Simulation summary

YLuSi2O7 in C2, +0.8% equibiaxial strain in (001) / PET-OMAD-S (machine-learned potential) / volume 12.9 Å3/atom
Al4TeSeS2 in P3m1 / optB88-vdW / volume 25.2 Å3/atom
β-NiMn, -1% equibiaxial strain in (001) / LDA / volume 11.4 Å3/atom [experiment: unstrained NiMn (Pm-3m): volume = 13.23 Å³/atom (diffraction)]
PtPb2 intermetallic in P31m / r2SCAN+D3(BJ) / volume 25.3 Å3/atom
zinc cadmium selenide ZnCdSe2 in P4mm / rev-vdW-DF2 / volume 25.5 Å3/atom
Cs2Au2Br3Cl3 in Fmm2 / PBE / volume 35.1 Å3/atom
hafnium titanium oxide HfTiO4 in C2, +1% equibiaxial strain in (001) / PBEsol / volume 12.7 Å3/atom
Sn3S2Se4 in C2/m, +0.5% equibiaxial strain in (100) / PBE+D3(BJ) / volume 24.6 Å3/atom
InBN2 in P3m1, at 6 GPa / PET-OMAD-S (machine-learned potential) / volume 10.1 Å3/atom
Hg5Se2Te3 in I-4m2 / Stillinger-Weber (force field) / volume 31.4 Å3/atom
tantalum tungsten molybdenum selenide TaWMo2Se8 in P3m1 / rev-vdW-DF2 / volume 20.9 Å3/atom
PdCuNiSn in F-43m / PBE / volume 14.9 Å3/atom
tin silicide Sn3Si in P3m1 / SCAN / volume 31.0 Å3/atom
AsBi3 in Cm / optB88-vdW / volume 33.3 Å3/atom
magnesium zinc chloride Mg2ZnCl6 in C2/m, -1% equibiaxial strain in (001) / PBE+D3(BJ) / volume 21.5 Å3/atom
Cs2SnBr3I3 in Fmm2, -1.2% biaxial strain in the (100) plane / PBE / volume 44.0 Å3/atom
Co6PtNi intermetallic in P-6m2 / PBEsol (remark: doubtful: the cell isn't fully relaxed) / volume 11.1 Å3/atom
strontium aluminum zirconium oxide SrAl2ZrO6 in P4/mmm, at p = 6 GPa / PBEsol / volume 9.7 Å3/atom
BP in P6_3/mmc, -0.5% uniaxial deformation along [1-100] / GFN1-xTB (tight binding) / volume 15.7 Å3/atom [experiment: unstrained BP (F-43m): volume = 11.77 Å³/atom (diffraction)]
Cd5S4Se in Imm2 / PBEsol / volume 25.5 Å3/atom
NiAs-type CrSb, relaxed from Pnma / PBE / volume 20.5 Å3/atom [experiment: volume = 19.88 Å³/atom (diffraction)]
ScPb2TaO6 in Amm2 / r2SCAN / volume 13.9 Å3/atom
B2 CoAl in Pm-3m, at p = 2.5 GPa / BLYP / volume 11.9 Å3/atom
barium bismuth niobium oxide Ba2BiNbO6 in P4/mmm / MACE-MPA-0 (machine-learned potential) / volume 16.4 Å3/atom